Formula & Symmetry & System & Theory & Remark & Result & experiment \\
\hline
Sr3Ti2ZrO9 & P-3m1 & - & rigid-ion Morse (force field) & - & C44 88.11 GPa; Poisson's ratio ν$_H$ in the Hill approximation 0.270; longitudinal wave velocity of the polycrystalline aggregate 7.557 km s⁻¹; shear sound speed (polycrystalline) 4.241 km s⁻¹; Debye temperature derived from elastic moduli 600.7 K & - \\
Mg$_2$Sc$_6$C & #225 & - & r2SCAN & - & ΔE$_f$ -0.26 eV atom⁻¹ & - \\
K$_2$AlInO$_4$ & #10 & with the lattice vectors of K$_2$ScInO$_4$ & HSE06 & - & calculated band-gap energy 3.69 eV & - \\
RbHg$_4$P$_2$Bi & #166 & - & PBEsol & - & C33 50.16 GPa; C44 6.70 GPa; Poisson's ratio ν$_H$ in the Hill approximation 0.344; longitudinal wave velocity of the polycrystalline aggregate 2.518 km s⁻¹; shear sound speed (polycrystalline) 1.228 km s⁻¹; Debye temperature derived from elastic moduli 135.3 K & - \\
TiZnGa$_2$ & #123 & - & MACE-MPA-0 (machine-learned potential) & - & ΔE$_f$ -0.39 eV atom⁻¹ & - \\
Ti4GeSi & I422 & - & PBEsol & - & lowest zone-center optical phonon frequency (negative if imaginary) 138.6 1/cm; phonon-limited basal-plane resistivity at 300 K 36.12 μΩ cm; phonon resistivity ρ$_{ph}$ parallel to c at T = 300 K 18.69 μΩ cm; λ$_{ep}$ 0.242; electron mean free path λ (300 K) 7.357 nm & - \\
MgZnS$_2$ & #156 & uniaxial ε_[1-100] = +3%, ε$_⊥$ = 0 & HSE06 & - & calculated band-gap energy 3.47 eV & - \\
RbAgS & #129 & - & PBEsol & - & conduction-band effective mass 0.18 mₑ & - \\
Lu$_2$O$_2$S & #194 & - & PBEsol & without LO-TO splitting & ω$_{max}$(Γ) 537 1/cm & - \\
PbGe2Si2 & Imm2 & on the lattice of SnGe2Si2 & r2SCAN & - & avg. NN distance r$_{NN}$ 2.453 Å; mean distance d$_{avg}$ of the 4 nearest atoms from the Pb site 2.616 Å & - \\
Cu$_2$SnGeP$_4$ & #82 & - & PBEsol & - & average volume per atom 19.5 Å^3/atom & - \\
Li$_2$YO$_6$I & #148 & - & SevenNet-0+D3(BJ) (machine-learned potential) & - & shear modulus (VRH average) 51.37 GPa; Hill Young's modulus E$_H$ 132.0 GPa; C11 182.9 GPa; C12 57.91 GPa; C13 72.84 GPa; C33 147.9 GPa & - \\
Ti2FeH2 & I4/mmm & - & r2SCAN & - & ΔE$_f$ -0.36 eV atom⁻¹ & - \\
wurtzite AlAs & #186 & - & r2SCAN & - & average volume per atom 22.9 Å^3/atom & AlAs (F-43m): volume = 22.67 Å³/atom (diffraction) \\
CaSiO$_3$ & #63 & - & r2SCANh & - & calculated smallest valence-to-conduction band gap at the same k-point 5.377 eV & - \\
CrB-type YSi & - & - & PBEsol & - & ΔE$_f$ -0.93 eV atom⁻¹ & formation enthalpy = -135 kJ/mol, or -0.698 eV/atom (298 K) \\
CuPb$_2$As$_3$ & #9 & - & r2SCAN & - & D$_{calc}$ 7.083 g/cc; avg. NN distance r$_{NN}$ 2.495 Å; a-axis lattice constant 7.415 Å; b 12.80 Å; c lattice constant 7.390 Å; conventional unit-cell parameter β 110.1 ° & - \\
Nb$_2$NiSi$_2$ & #127 & - & r2SCAN-L & - & average volume per atom 14.4 Å^3/atom & - \\
Ga$_2$AlSbAs$_2$ & #8 & - & PET-OMAD-S (machine-learned potential) & - & bulk modulus B 59 GPa & - \\
HfSi & Cmcm & on the lattice of TiSi & rMS-RPBEl & - & near-Fermi-level density of states (DOS, window half-width ≈ 0.2 eV) 0.221 states/eV per atom; mean carrier speed at the Fermi energy 6.071 10⁵ m/s & - \\
Mg$_3$Cd$_2$Se$_5$ & #119 & - & M05 & - & calculated band-gap energy 3.71 eV & - \\
YTeBr & Pmmn & +2% biaxial strain in the (001) plane & r2SCAN+D3(BJ) & - & calculated band-gap energy 1.77 eV & - \\
CuHg$_2$InSe$_4$ & #82 & +0.5% biaxial strain parallel to (001) & HISS & - & calculated band-gap energy 0.71 eV & - \\
AgGaSeTe & #9 & - & PBEsol & - & average volume per atom 27.0 Å^3/atom & - \\